Calculated properties

crystal	symmetry	system	theory	result	experimental value
SnSi2Ge3	P3m1	+2% uniaxial strain along [0001]	SevenNet-l3i5 (machine-learned potential)	V/N 24.4 A^3/atom	-
tetragonal iridium oxide IrO2	P42/mnm, No. 136	+0.75% biaxial strain in the (001) plane	PBEsol	lowest q = 0 optical phonon frequency ν_opt (minus sign if imaginary) 177.0 1/cm	-
monoclinic SnGe3S4	C2/m, No. 12	-	PBEsol	V/N 20.1 A^3/atom	-
IrAl5Cu	P-6m2	+4.5% biaxial strain in the (0001) plane	PBE	average in-plane normal stress (+ tensile, − compressive) 4.886 GPa	-
pre-perovskite PbTiO3	I4/m, No. 87	+1% biaxial strain in the (001) plane	PBEsol	V/N 14.7 A^3/atom	unstrained PbTiO3 (I4/m): volume 14.65 Å³/atom (293 K, diffraction)
orthorhombic potassium titanium tin oxide KTiSn2O6	Amm2, No. 38	-	revTPSS	V/N 19.9 A^3/atom	-
CuPt-ordered GaAlAs2	-	-3% uniaxial strain along [0001]	PBE	strain energy 8.240 meV/atom; uniaxial stress (tension positive) -3.674 GPa	-
rhombohedral copper oxide Cu2O	R-3m, No. 166	-1.2% uniaxial strain along [1-100]	PBEsol	a-axis lattice constant 6.279 Å; unit-cell parameter c 10.53 Å; density 3.920 g/cm^3; mean nearest-neighbor separation 1.837 Å; min. O–1NN distance 1.828 Å; first-shell O bond distance (max.) 1.882 Å	unstrained Cu2O (cuprite, Pn-3m): density 5.9 g/cm³
trigonal LaAgOS	P3m1, No. 156	at 1.5 GPa	HSE06	computed VBM–CBM gap 1.07 eV	-
MoSSe	P-6m2	-	PBE+D3(BJ)	computed VBM–CBM gap 0.65 eV	MoSSe (P3m1): optical gap 1.68 eV (film, 1 layer, photoluminescence)
rhombohedral Sn6Ge3Si	R3m, No. 160	+0.8% biaxial strain in the (0001) plane	GFN1-xTB (tight binding)	V/N 29.7 A^3/atom	-
monoclinic Zn6S2Se3Te	Cm, No. 8	-2.4% uniaxial strain along [010]	PBE+D3(BJ)	me* 0.12 m0	-